Calculations on Cl6Mg2Zn [C2/m] (+2% biaxial strain parallel to (001)) with PBE+D3(BJ) yield a lattice constant a of 6.345 Å, a lattice constant b of 10.99 Å, a lattice constant c of 6.146 Å, a density of 2.696 g/cm³, a mean distance to the nearest neighbour of 2.498 Å and a shortest distance from Cl to its first shell of neighbours of 2.491 Å.
With PBE+D3(BJ), we obtain for CdO2Sn [P4mm] (remark: doubtful) a lattice constant a of 3.935 Å.
Calculations on NaScFe2O4 [P4/mmm] with DFT-PBE yield a lattice constant a of 3.795 Å, a lattice constant c of 6.296 Å, a density of 4.462 g/cm³ and a mean distance to the nearest neighbour of 2.042 Å.
With DFT-PBE, we obtain for Si4Ti2VW [Pmm2] a lattice constant a of 3.123 Å, a lattice constant b of 7.890 Å, a lattice constant c of 4.699 Å, a density of 6.349 g/cm³, a mean distance to the nearest neighbour of 2.571 Å and a shortest distance from Si to its first shell of neighbours of 2.532 Å.
With DFT-PBE, we obtain for HfSiSm [I4/mmm] (at 2 GPa) a lattice constant a of 4.172 Å, a lattice constant c of 15.99 Å, a density of 8.519 g/cm³, a mean distance to the nearest neighbour of 2.917 Å, a shortest distance from Si to its first shell of neighbours of 2.822 Å and a longest distance from Si to its first shell of neighbours of 3.215 Å.
Calculations on GaBiO4 [P3121] (+1.5% biaxial strain in the (0001) plane) with DFT-PBE yield a lattice constant a of 5.379 Å, a lattice constant c of 12.45 Å, a density of 5.473 g/cm³, a mean distance to the nearest neighbour of 1.893 Å, a shortest distance from Bi to its first shell of neighbours of 2.026 Å and a longest distance from Bi to its first shell of neighbours of 2.039 Å.
With DFT-PBEsol, we obtain for AuFeV2 [P4/mmm] (at 16 GPa) a lattice constant a of 3.061 Å, a density of 11.80 g/cm³, a shortest distance from Fe to its first shell of neighbours of 2.436 Å and a change in volume of -6.709 %.
Calculations on CdO3Sn2 [C2/m] with DFT-r2SCAN yield a lattice constant a of 9.959 Å, a lattice constant b of 5.489 Å, a lattice constant c of 8.512 Å, a density of 6.209 g/cm³, a mean distance to the nearest neighbour of 2.159 Å and a β of the conventional cell of 113.8 °.
With DFT-PBEsol, we obtain for Co3Au3Sn2 [Amm2] (-3% uniaxial strain along [100]) (remark: doubtful) a lattice constant a of 3.956 Å, a lattice constant b of 5.672 Å and a lattice constant c of 11.60 Å.
With PBE+U, we obtain for Ba3Mn2O5 [Immm] a lattice constant a of 3.796 Å, a lattice constant b of 4.201 Å and a lattice constant c of 21.98 Å.
Calculations on HfO6Sr2Zr [P4/mmm] (at 5 GPa) with DFT-PBEsol yield a lattice constant a of 4.077 Å, a lattice constant c of 8.156 Å, a density of 6.625 g/cm³, a mean distance to the nearest neighbour of 2.204 Å and a mean distance from the Zr site to its 6 nearest neighbours of 2.042 Å.
Calculations on O6SbV2Y [R3] with PBE+U yield a lattice constant a of 5.458 Å and a lattice constant c of 14.64 Å.
With DFT-PBEsol, we obtain for C2SiZr [P3m1] (+2% biaxial strain parallel to (0001)) a lattice constant a of 3.380 Å, a lattice constant c of 10.90 Å, a density of 4.414 g/cm³, a mean distance to the nearest neighbour of 1.985 Å, a shortest distance from Zr to its first shell of neighbours of 2.114 Å and a longest distance from Zr to its first shell of neighbours of 2.243 Å.
Calculations on GeSi2Sn [P3m1] with DFT-PBEsol yield a lattice constant a of 4.046 Å, a lattice constant c of 6.748 Å, a density of 4.297 g/cm³ and a mean distance to the nearest neighbour of 2.454 Å.
With DFT-PBEsol, we obtain for CoNi2RuSi4 [Pm] (at 6 GPa) a lattice constant a of 5.356 Å, a lattice constant b of 2.947 Å, a lattice constant c of 5.973 Å, a density of 6.864 g/cm³ and a mean distance to the nearest neighbour of 2.280 Å.
Calculations on CuNa3O2 [Ibam] (-1.6% biaxial strain parallel to (001)) with DFT-PBEsol yield a lattice constant a of 5.197 Å, a lattice constant b of 10.29 Å, a lattice constant c of 5.979 Å, a density of 3.419 g/cm³, a mean distance to the nearest neighbour of 2.089 Å and a shortest distance from Cu to its first shell of neighbours of 1.860 Å.
Experimentally, unstrained Ba2Cu3LuO6 (P4/mmm) has a = 3.84, c = 11.841 Å (diffraction). Calculations on Ba2Cu3LuO6 [P4/mmm] (+1.6% [001] uniaxial strain) with DFT-r2SCAN yield a lattice constant a of 3.823 Å, a lattice constant c of 12.11 Å, a density of 6.909 g/cm³, a mean distance to the nearest neighbour of 2.070 Å, a shortest distance from Cu to its first shell of neighbours of 1.809 Å and a longest distance from Cu to its first shell of neighbours of 1.918 Å.
With DFT-PBEsol, we obtain for GeO8SiSn2 [C2] (+1.5% biaxial strain parallel to (100)) a lattice constant a of 6.967 Å, a lattice constant b of 7.133 Å, a lattice constant c of 7.783 Å, a density of 4.002 g/cm³, a mean distance to the nearest neighbour of 1.741 Å and a shortest distance from O to its first shell of neighbours of 1.639 Å.
With DFT-PBE, we obtain for HgMgPb3Te5 [R3m] (at 6 GPa) a lattice constant a of 4.340 Å, a lattice constant c of 53.21 Å, a density of 8.520 g/cm³, a mean distance to the nearest neighbour of 3.028 Å, a shortest distance from Pb to its first shell of neighbours of 3.126 Å and a longest distance from Pb to its first shell of neighbours of 3.177 Å.
With DFT-PBE, we obtain for HfN6TiZr4 [Cm] (-1.2% biaxial strain parallel to (100)) a lattice constant a of 12.26 Å, a lattice constant b of 3.116 Å, a lattice constant c of 7.608 Å, a density of 8.113 g/cm³, a mean distance to the nearest neighbour of 2.226 Å and a shortest distance from Zr to its first shell of neighbours of 2.230 Å.
With DFT-r2SCAN, we obtain for ZrCo6Ge3Si3 [P-6m2] (at 1.5 GPa) a lattice constant a of 4.930 Å, a lattice constant c of 7.589 Å, a density of 7.766 g/cm³, a mean distance to the nearest neighbour of 2.373 Å, a shortest distance from Zr to its first shell of neighbours of 2.607 Å and a longest distance from Zr to its first shell of neighbours of 3.135 Å.
Calculations on CHf3N2 [P-3m1] (+1% [0001] uniaxial strain) with DFT (LDA) yield a lattice constant a of 3.181 Å, a lattice constant c of 7.864 Å, a density of 13.87 g/cm³, a mean distance to the nearest neighbour of 2.241 Å, a shortest distance from N to its first shell of neighbours of 2.234 Å and a longest distance from N to its first shell of neighbours of 2.288 Å.
Calculations on N8VW7 [P3m1] (+1.5% [0001] uniaxial strain) with DFT-PBEsol yield a lattice constant a of 5.626 Å, a lattice constant c of 5.768 Å, a density of 15.23 g/cm³, a mean distance to the nearest neighbour of 2.140 Å, a shortest distance from W to its first shell of neighbours of 2.141 Å and a longest distance from W to its first shell of neighbours of 2.214 Å.
With DFT-PBEsol, we obtain for BaO6SrZr2 [Amm2] (-0.75% [010] uniaxial strain) a lattice constant a of 8.327 Å, a lattice constant b of 5.839 Å, a lattice constant c of 5.916 Å, a density of 5.811 g/cm³, a mean distance to the nearest neighbour of 2.211 Å and a shortest distance from Sr to its first shell of neighbours of 2.702 Å.
With DFT-PBE, we obtain for Ge4LaMn6P2 [Cmcm] a lattice constant a of 8.218 Å, a lattice constant b of 17.88 Å and a lattice constant c of 5.161 Å.
Calculations on Co9Fe [P-6m2] (at 4.5 GPa) with DFT-PBE yield a lattice constant a of 2.472 Å, a lattice constant c of 20.15 Å, a density of 9.129 g/cm³, a mean distance to the nearest neighbour of 2.455 Å, a shortest distance from Co to its first shell of neighbours of 2.450 Å and a longest distance from Co to its first shell of neighbours of 2.526 Å.
With PBE+D3(BJ), we obtain for S3TeW2 [P3m1] a lattice constant a of 3.234 Å, a lattice constant c of 12.53 Å, a density of 8.658 g/cm³, a mean distance to the nearest neighbour of 2.466 Å, a shortest distance from W to its first shell of neighbours of 2.407 Å and a longest distance from W to its first shell of neighbours of 2.709 Å.
Calculations on MgPtScSi [P6_3mc] (-1.5% [1-100] uniaxial strain) with DFT-PBEsol yield a lattice constant a of 4.264 Å, a lattice constant c of 8.650 Å, a density of 7.055 g/cm³, a mean distance to the nearest neighbour of 2.636 Å, a shortest distance from Pt to its first shell of neighbours of 2.456 Å and a longest distance from Pt to its first shell of neighbours of 2.485 Å.
In the lab, unstrained CSi (27R, R3m) shows a = 3.08, c = 68 Å and a density of 3.21 g/cm³. With DFT-PBEsol, we obtain for 27R-CSi (+2.4% biaxial strain parallel to (0001)) a lattice constant a of 3.154 Å, a lattice constant c of 67.71 Å, a density of 3.082 g/cm³, a mean distance to the nearest neighbour of 1.897 Å, a shortest distance from C to its first shell of neighbours of 1.894 Å and a longest distance from C to its first shell of neighbours of 1.922 Å.
With DFT-PBEsol, we obtain for Au3In4Sn2 [P-3m1] a lattice constant a of 4.633 Å, a lattice constant c of 11.51 Å, a density of 9.996 g/cm³ and a mean distance to the nearest neighbour of 2.838 Å.
Calculations on GeMn5NiSn [Amm2] (-0.5% [001] uniaxial strain) with DFT-PBE yield a lattice constant a of 4.213 Å, a lattice constant b of 5.340 Å, a lattice constant c of 9.169 Å, a density of 8.447 g/cm³, a mean distance to the nearest neighbour of 2.507 Å and a shortest distance from Ni to its first shell of neighbours of 2.514 Å.
Calculations on AlLa2O6Sc [C2/m] (+3% biaxial strain parallel to (100)) with DFT-r2SCAN yield a lattice constant a of 9.572 Å, a lattice constant b of 5.694 Å, a lattice constant c of 5.745 Å, a density of 5.899 g/cm³, a mean distance to the nearest neighbour of 2.048 Å and a shortest distance from La to its first shell of neighbours of 2.428 Å.